| Crystal | Symmetry | Theory | Result | experiment |
|---|---|---|---|---|
| PbCl2-type LaHO | - | hybrid DFT (HSE06) | computed lowest direct bandgap 5.28 eV | - |
| ScBiBa2O6 | Fm-3m, #225 | hybrid DFT (HSE06) | computed lowest direct bandgap 3.47 eV | - |
| V2PtZnO8 | Pmma, #51 | hybrid DFT (HSE06) | computed lowest direct bandgap 2.54 eV | - |
| IrRhCu2O4 | R-3m, #166 | hybrid DFT (HSE06) | computed lowest direct bandgap 2.43 eV | - |
| spinel Y2CdSe4 | Fd-3m | hybrid DFT (HSE06) | computed lowest direct bandgap 1.48 eV | - |
| PbReO4Cl | Pmn21 | HSE06+D3 | computed lowest direct bandgap 4.82 eV; crystal density 6.91 g/cm^3; energy relative to competing phases -4 meV per atom | - |
| ThNAt | P4/nmm, #129 | hybrid DFT (HSE06) | computed lowest direct bandgap 3.57 eV | - |
| ThK2P2 | P-3m1, #164 | hybrid DFT (HSE06) | computed lowest direct bandgap 1.93 eV | - |
| NaTlF4 | I41/amd | hybrid DFT (HSE06) | computed lowest direct bandgap 4.08 eV | - |
| Be2BaN2 | I4/mcm, #140 | hybrid DFT (HSE06) | computed lowest direct bandgap 2.40 eV | - |
| MgCsCl3 | P6_3/mmc, #194 | hybrid DFT (HSE06) | computed lowest direct bandgap 6.80 eV | band gap 8.5 eV |
| LaBO3 | Pnma, #62 | r2SCAN+rVV10 | computed lowest direct bandgap 5.35 eV | - |